Simulation summary

formula, space group, case, functional, remark, volume [Å³/atom], experiment
Cu2ZnSnS2Se2, P1, P1 order with 50% unlike pairs, PBEsol, -, 21.1, -
PbRhF₆, "R3̄m, rhombohedral", -, r2SCAN, -, 13.3, -
NbVMo4, P21/m, -, r2SCAN, -, 15.6, -
CaCdCu4O6, Pmm2, -, PBEsol, -, 11.9, -
Y₄AsP₂Sb, "P2/m, monoclinic", -, PBEsol, -, 24.0, -
LuSbO4, I41/amd, -, MACE-MPA-0+D3(BJ) (machine-learned potential), -, 14.1, -
HfSe₃, "P2₁/m, monoclinic", [010] axis strained uniaxially by -1.5%, HSE06+D3, -, 23.5, -
Fe₂Co, "Cmcm, orthorhombic", -, PET-OMat-S (machine-learned potential), -, 11.5, -
TiZrTaSe₆, "P3m1, trigonal", ε_biax = +1.5% in the (0001) plane, rVV10, -, 24.2, -
MnFe₅In₄, "P4/mmm, tetragonal", -, HISS, doubtful: the cell isn't fully relaxed, 17.5, -
Ta3VCo2, Fmm2, +1% uniaxial strain along [001], MACE-MPA-0 (machine-learned potential), -, 15.0, -
CB₄Cl₆O, "R3m, rhombohedral", under 4 GPa, HSE06+D3, -, 17.9, "CB4Cl6O (R3m) at ambient pressure: volume = 22.69 Å³/atom (292 K, diffraction)"
HfSnPt₂Te₈, "P2/m, monoclinic", -, rev-vdW-DF2, -, 28.3, -
Zr₆CSb, "R3̄, rhombohedral", -, r2SCAN+SOC, -, 21.0, -
ZnIrF₆, "P3̄1c, trigonal", -, HSE06, -, 12.8, -
NaTbS₂, "R3̄m, rhombohedral", -, PBEsol, -, 22.3, -
Ru3CoAl4, I4/mmm, -, LDA, -, 12.5, -
Rb₂Cu₂STe, "Amm2, orthorhombic", [010] axis strained uniaxially by +3%, PET-MAD-S 1.6 (machine-learned potential), -, 34.9, -
cubic CaSiO3 perovskite, Pm-3m, -0.75% biaxial strain in the (001) plane, AM05, -, 9.1, unstrained CaSiO3 (P-1): volume = 12.56 Å³/atom (diffraction)
CdZnO₂, "I4₁/amd, tetragonal", -, PET-MAD-S 1.6 (machine-learned potential), -, 11.5, -
MnFe₄Co₂Pd, "I4/mmm, tetragonal", -, r2SCAN, -, 12.3, -
HgAsN, "P3m1, trigonal", -, PBEsol, -, 17.6, -
Sn₂CdS₃, "Cmmm, orthorhombic", Amm2 site ordering, PBEsol, -, 22.3, -
PbZn₃Te₄, "R3m, rhombohedral", -, PET-OMAD-S (machine-learned potential), -, 31.6, -